First-principles data

α-titanium, -1.5% (0001) biaxial strain by r2SCAN meta-GGA => DOS within ~0.2 eV of E_F 0.889 states/eV per atom, average band velocity magnitude at E_F 3.121 10⁵ m/s, ħω_p (directional average) 3.849 eV, ab-plane unscreened plasma frequency 3.741 eV, Drude plasma energy ħω_p along the c axis 4.057 eV, directionally averaged resistivity–mean free path product 12.30 10⁻¹⁶ Ω m²; vs experimental value: unstrained Ti (P63/mmc): plasma energy 2.52 eV (Drude fit by eye to infrared optical constants)
AlCu (P-6m2, hexagonal) by DFT (PBEsol) => DOS within ~0.2 eV of E_F 0.231 states/eV per atom, average band velocity magnitude at E_F 8.391 10⁵ m/s, ħω_p (directional average) 6.215 eV, ab-plane unscreened plasma frequency 6.167 eV, Drude plasma energy ħω_p along the c axis 6.309 eV, directionally averaged resistivity–mean free path product 12.73 10⁻¹⁶ Ω m²
Mo2AsB (P-6m2) by r2SCAN meta-GGA => DOS within ~0.2 eV of E_F 0.371 states/eV per atom, average band velocity magnitude at E_F 4.380 10⁵ m/s, Hill-averaged shear modulus G_H 133.8 GPa, Hill Young's modulus E_H 336.7 GPa, stiffness matrix element C11 338.8 GPa, stiffness matrix element C12 134.9 GPa
C49 titanium disilicide by DFT-LDA => DOS within ~0.2 eV of E_F 0.258 states/eV per atom, total-energy difference E − E_Fddd -11.06 meV per atom
body-centered cubic molybdenum by PBE+SOC => DOS within ~0.2 eV of E_F 0.609 states/eV per atom, average band velocity magnitude at E_F 8.032 10⁵ m/s
NiRuCu2 (I4/mmm, tetragonal), lattice parameters set to NiAgCu2 values by DFT (PBE) => DOS within ~0.2 eV of E_F 1.140 states/eV per atom, average band velocity magnitude at E_F 2.059 10⁵ m/s, spin polarisation in the vicinity of the Fermi level -48.38 %, highest spin moment of any atom 1.341 Bohr magnetons
FeSi-type PtAl by LAK => DOS within ~0.2 eV of E_F 0.199 states/eV per atom
Ti3Sb (P63/mmc) by DFT (PBEsol) => DOS within ~0.2 eV of E_F 1.357 states/eV per atom
Tl (P63/mmc) by r2SCAN meta-GGA => DOS within ~0.2 eV of E_F 0.408 states/eV per atom, average band velocity magnitude at E_F 11.70 10⁵ m/s
LuAuGe (P63mc, hexagonal) by DFT (PBEsol) (remark: doubtful) => DOS within ~0.2 eV of E_F 0.148 states/eV per atom
hcp cadmium (P63/mmc, hexagonal) by DFT (PBE) => DOS within ~0.2 eV of E_F 0.218 states/eV per atom, average band velocity magnitude at E_F 14.34 10⁵ m/s
hcp ruthenium (P63/mmc, hexagonal) by DFT-LDA => DOS within ~0.2 eV of E_F 0.771 states/eV per atom, average band velocity magnitude at E_F 6.747 10⁵ m/s